Computed values

At the PBE+U level, Rb2Mn2Sb2O7 (space group Imm2) shows an atomic volume of 22.8 A^3/atom. At the MACE-MPA-0 (machine-learned potential) level, MnCoPdNi (space group Pmm2) (ε_biax = -3% in the (001) plane) shows an atomic volume of 12.5 A^3/atom. At the PET-MAD-S 1.6 (machine-learned potential) level, SrSi2 (space group Pnma) shows an atomic volume of 25.8 A^3/atom. Experimentally, SrSi2 (P4332) has a volume of 23.26 Å³/atom (diffraction). At the r2SCAN+rVV10 level, magnesium metagermanate ilmenite shows an atomic volume of 9.6 A^3/atom. In the lab, it shows a volume of 9.67 Å³/atom (diffraction). According to rSCAN, 2H-zinc selenide (ε_biax = +1.5% in the (0001) plane) has an atomic volume of 23.1 A^3/atom. When unstrained ZnSe (P63mc) is measured, the volume is 22.39 Å³/atom (diffraction). According to DFT-LDA, SrHfMn2Ga10 (space group Pmmm) (ε_biax = -1.2% in the (001) plane) has an atomic volume of 16.2 A^3/atom. According to PET-OMat-S (machine-learned potential), Ta7TiC8 (space group Pmmm) (ε_biax = +1.6% in the (001) plane) has an atomic volume of 11.3 A^3/atom. At the DFT-LDA level, CuSbPCl (space group P3m1) (ε_biax = -1.5% in the (0001) plane) shows an atomic volume of 19.6 A^3/atom. According to DFT (r2SCAN), TaWCo6 (space group Fm-3m) has an atomic volume of 11.5 A^3/atom. According to PET-MAD-S 1.6 (machine-learned potential), wurtzite ZnO (space group P63mc) has an atomic volume of 11.8 A^3/atom. When it is measured, the volume is 11.80 Å³/atom (diffraction). At the MACE-MPA-0 (machine-learned potential) level, L12 trinickel silicide shows an atomic volume of 10.8 A^3/atom. According to DFT (PBEsol), Ca3ZnSe4 (space group Pm-3m) has an atomic volume of 23.9 A^3/atom. At the DFT (PBE) level, TiNbO4 (space group P-4m2) (at 2.5 GPa) shows an atomic volume of 10.4 A^3/atom. At the PET-OMAD-S (machine-learned potential) level, HfVB2 (space group Pmn21) shows an atomic volume of 10.8 A^3/atom. At the PET-MAD-S 1.6 (machine-learned potential) level, ordered Sn0.125Ge0.875 (space group R3) (ε_biax = +2.4% in the (0001) plane) shows an atomic volume of 22.9 A^3/atom. According to DFT (PBE), TaNbO5 (space group Pmc21) has an atomic volume of 17.8 A^3/atom. According to DFT (PBEsol), tetragonal lead(II,IV) oxide ([100] axis strained uniaxially by +1%) has an atomic volume of 18.5 A^3/atom. Experimentally, unstrained Pb3O4 (P42/mbc) has a volume of 18.20 Å³/atom (293 K, diffraction). According to DFT (PBEsol), Ti3Nb2N5 (space group R-3m) has an atomic volume of 9.8 A^3/atom. According to PET-MAD-S 1.6+D3(BJ) (machine-learned potential), WMo3S4Se4 (space group P3m1) has an atomic volume of 19.2 A^3/atom. At the DFT (PBEsol) level, InGaN2 (space group P-4m2) shows an atomic volume of 13.6 A^3/atom. According to DFT (r2SCAN), Hf2Zr3VN6 (space group C2) ([010] axis strained uniaxially by -3%) has an atomic volume of 11.3 A^3/atom. At the DFT (r2SCAN) level, ZnGa4 (space group Ccce) (remark: doubtful) shows an atomic volume of 18.5 A^3/atom. According to PET-OMat-S (machine-learned potential), TiSi3O8 (space group R3m) ([1-100] axis strained uniaxially by -4.5%) has an atomic volume of 17.5 A^3/atom. At the PET-OMat-S (machine-learned potential) level, RbFeF4 (rubidium tetrafluoroferrate(III)) (space group P4/mmm) shows an atomic volume of 17.0 A^3/atom. In the lab, RbFeF4 (Pbcm) shows a volume of 15.30 Å³/atom (diffraction).